| Crystal | Space group | Case | Method | Result | observed |
|---|---|---|---|---|---|
| monoclinic AgGeNS | C2/c | - | DFT (PBEsol) | electron band mass 0.32 m_0 | - |
| rhombohedral Sc2In2GaN5 | R-3m | - | DFT (PBEsol) | lowest zone-center optical phonon frequency (negative if imaginary) 77.92 cm⁻¹; ε∞ (isotropic average) 9.391; orientationally averaged refractive index in the long-wavelength limit 3.064 | - |
| trigonal Ba3Mg2 | P-3m1 | - | DFT (PBEsol) | out-of-plane (c-axis) ρλ product 24.48 10⁻¹⁶ Ω m² | - |
| LiHTe | P21/m | - | DFT (PBEsol) | volume 18.8 Å^3/atom | - |
| trigonal Nb3Mo3Al2C4 | P3m1 | - | DFT (r2SCAN) | calculated VBM–CBM gap 0.00 eV | - |
| MnNiAl | P4/nmm | - | PET-OMat-S (machine-learned potential) | arithmetic mean of the Voigt and Reuss shear moduli 89.43 GPa; polycrystalline Young's modulus (Hill) 229.7 GPa; c11 254.9 GPa; c12 134.2 GPa; c13 150.3 GPa; c33 218.1 GPa | - |
| hexagonal CaRh3GaGe | P-6m2 | - | DFT (PBEsol) | ρλ perpendicular to the c-axis 30.74 10⁻¹⁶ Ω m²; out-of-plane (c-axis) ρλ product 5.190 10⁻¹⁶ Ω m²; ν_VRH 0.286; aggregate compressional wave velocity VP 5.530 km s⁻¹; polycrystalline shear wave velocity 3.029 km s⁻¹; Debye temperature derived from elastic moduli 392.4 K | - |
| TaNb2Cr2Mo | Cmmm | - | DFT (LDA) | volume 14.8 Å^3/atom | - |
| orthorhombic iron monoboride (FeB) | Pnma | keeping the VB lattice | DFT (r2SCAN) | density of states N(E) averaged over approximately EF ± 0.2 eV 0.495 states/eV per atom; near-EF spin polarization -43.09 %; largest single-site spin moment (m_max) 2.470 μB | unstrained FeB (Pnma): ordered moment = 1.1 μB (for Fe, 4 K, magnetisation) |
| K2CdO2 | I4/mmm | - | DFT (PBEsol) | c33 100.5 GPa; c44 9.57 GPa; ν_VRH 0.302; aggregate compressional wave velocity VP 3.860 km s⁻¹; polycrystalline shear wave velocity 2.054 km s⁻¹; Debye temperature derived from elastic moduli 248.5 K | - |
| L12 NbRu3 | Pm-3m | uniaxially strained by +2% along [001] | DFT (LDA) | lowest zone-center optical phonon frequency (negative if imaginary) 140.2 cm⁻¹ | - |
| tetragonal ordered Rb2S0.5Se0.5 | P4/mmm | - | WC | volume 39.9 Å^3/atom | - |